Calculated properties

With HSE06, we obtain for RuO2 [Pa-3] a lattice constant a of 4.847 Å. In the lab, RuO2 (Pa-3) shows a = 4.859 Å (time-of-flight neutron powder diffraction).

With PBE0, we obtain for KYbSiS₄ [#4] a lattice constant a of 6.369 Å, a lattice parameter b of 6.590 Å, a lattice parameter c of 8.639 Å and a lattice angle β of 107.12 degrees. Experiment gives it a = 6.316, b = 6.557, c = 8.571 Å (single crystal, 298 K, single-crystal X-ray diffraction, on the paper's own axes).

With HSE06, we obtain for cubic aluminum arsenide a shear modulus of a randomly oriented polycrystal of 44.6 GPa, a Young's modulus of a randomly oriented polycrystal of 112 GPa, a Poisson's ratio (polycrystalline average) of 0.253, an elastic stiffness constant C11 of 116 GPa, an elastic stiffness constant C12 of 55.1 GPa and an elastic stiffness constant C13 of 55.1 GPa. In experiments on it, the shear modulus is 44 GPa, the Young's modulus is 116 GPa, the Poisson's ratio is 0.3 (zincblende), the C11 is 120.5 GPa (cubic, 298 K) and the C12 is 57.2 GPa (zinc blende, 300 K).

Calculations on 7M weberite calcium pyrotantalate with r2SCAN+rVV10, corrected for spin-orbit coupling yield a calculated energy gap of 3.70 eV.

With rev-vdW-DF2, we obtain for double perovskite Ba2MgWO6 [Fm-3m] an atomic volume of 13.4 Å^3/atom. When it is measured, the volume is 13.35 Å³/atom (diffraction).

With OFR2, we obtain for Ta4AlC3 [P63/mmc] an atomic volume of 12.7 Å^3/atom. Experimentally, it has a volume of 12.64 Å³/atom (293 K, diffraction).

Calculations on orthorhombic YTiO₃ with r2SCAN+D4 yield a formation energy per atom of -3.59 eV atom⁻¹.

Calculations on skutterudite LaRu₄Sb₁₂ with LAK yield an elastic stiffness constant C33 of 182 GPa, an elastic stiffness constant C44 of 42.0 GPa and an elastic stiffness constant C66 of 42.0 GPa.

Calculations on Tl3PS4 [Pnma] with HSEsol yield a calculated energy gap of 2.64 eV. In experiments on Tl3PS4 (Pnma), the band gap is 2.0 eV (from S K emission and absorption edges, error 0.2 eV, X-ray emission and absorption).

Calculations on Ba₂BiInSe₅ [#36] with HSEsol yield a calculated direct band gap of 2.09 eV.

With r²SCAN, we obtain for AsI₃ (arsenic(III) iodide) [#148] a lattice constant a of 7.368 Å and a lattice parameter c of 21.809 Å. Measurements on AsI3 (R-3) find a = 7.19, c = 21.36 Å (trigonal, D0_5 type).

Calculations on zinc-blende GaSb [F-43m] with LAK yield a shear modulus of a randomly oriented polycrystal of 36.2 GPa, a Young's modulus of a randomly oriented polycrystal of 87.3 GPa, a Poisson's ratio (polycrystalline average) of 0.206, an elastic stiffness constant C11 of 84.2 GPa, an elastic stiffness constant C12 of 32.1 GPa and an elastic stiffness constant C13 of 32.1 GPa. Measurements on GaSb (F-43m) find a shear modulus of 34.2 GPa (isotropic average of measured elastic constants), a Young's modulus of 88 GPa (zincblende, isotropic polycrystal average), a Poisson's ratio of 0.3 (sphalerite), a C11 of 88.34 GPa (single crystal, 300 K) and a C12 of 40.23 GPa (single crystal, 300 K).